Simulation summary

ScNb(PO₄)₂(SO₄) (Cc) was studied in r²SCAN, where its E_g (r2SCAN, no SOC) equals 3.07 eV. aluminum orthotantalate (AlTaO₄) (I4₁/a) was studied in r²SCAN, where its E_g (r2SCAN, no SOC) equals 4.14 eV. (H₃S)(BF₄) (P1̄) was studied in r²SCAN, where its E_g (r2SCAN, no SOC) equals 7.62 eV. strontium nitride chloride (Sr₂NCl) (R3̄m) was studied in r²SCAN, where its E_g (r2SCAN, no SOC) equals 2.21 eV. CsLiLaCl₅ (C2/c) was studied in r²SCAN, where its E_g (r2SCAN, no SOC) equals 5.10 eV. Within r²SCAN, elpasolite K₂NaInF₆ is found to have an E_g (r2SCAN, no SOC) of 6.41 eV. Within r²SCAN, C15H18N2O4 (P-1) is found to have an E_g (r2SCAN, no SOC) of 1.99 eV. SrBi₃CuS₆ (Pmc2₁) was studied in r²SCAN, where its E_g (r2SCAN, no SOC) equals 0.85 eV. Cs₃SbBr₂F₆ (C2/m) was studied in r²SCAN, where its E_g (r2SCAN, no SOC) equals 3.09 eV. Ba₃Lu₂MoO₉ (P3̄m1) was studied in r²SCAN, where its E_g (r2SCAN, no SOC) equals 1.93 eV. Within r²SCAN, C₁₂H₁₄Cl₂N₂OS (P1̄) is found to have an E_g (r2SCAN, no SOC) of 3.02 eV. Within r²SCAN, RbNa₂Sn₂Cl₇ (Imm2) is found to have an E_g (r2SCAN, no SOC) of 2.20 eV. Pt₂AuS₄ (P2/m) was studied in r²SCAN, where its E_g (r2SCAN, no SOC) equals 0.36 eV. Within r²SCAN, BaSr3Ti4O12 (I4mm) is found to have an E_g (r2SCAN, no SOC) of 2.26 eV. In experiments on Ba0.25Sr0.75TiO3 (alloy, Pm-3m), the band gap is 3.4 eV (film, UV-vis spectrophotometry). Within r²SCAN, NaBiH2F8 (P-1) is found to have an E_g (r2SCAN, no SOC) of 3.67 eV. Within r²SCAN, calcium metastannate (CaSnO₃) (I4/mcm) is found to have an E_g (r2SCAN, no SOC) of 3.11 eV. When CaSnO3 (Pnma) is measured, the band gap is 4.4 eV (powder, diffuse reflectance). KTlZn₂Cl₈ (C2/m) was studied in r²SCAN, where its E_g (r2SCAN, no SOC) equals 1.97 eV. selenium hydride (H₂Se) (Pbcm) was studied in r²SCAN, where its E_g (r2SCAN, no SOC) equals 4.12 eV. NbVCo₂Si₂ (Pm) was studied in r²SCAN, where its E_g (r2SCAN, no SOC) equals 0.82 eV. Within r²SCAN, NaTl₂RhF₆ (Fm3̄m) is found to have an E_g (r2SCAN, no SOC) of 2.39 eV. AlPNCl5 (P-1) was studied in r²SCAN, where its E_g (r2SCAN, no SOC) equals 4.50 eV. Within r²SCAN, NaAlNb(PO₄)₃ (R3c) is found to have an E_g (r2SCAN, no SOC) of 3.21 eV. FrIn3Cl8 (P-3m1) was studied in r²SCAN, where its E_g (r2SCAN, no SOC) equals 2.90 eV. Cs₂RbBi (P6₃/mmc) was studied in r²SCAN, where its E_g (r2SCAN, no SOC) equals 0.24 eV.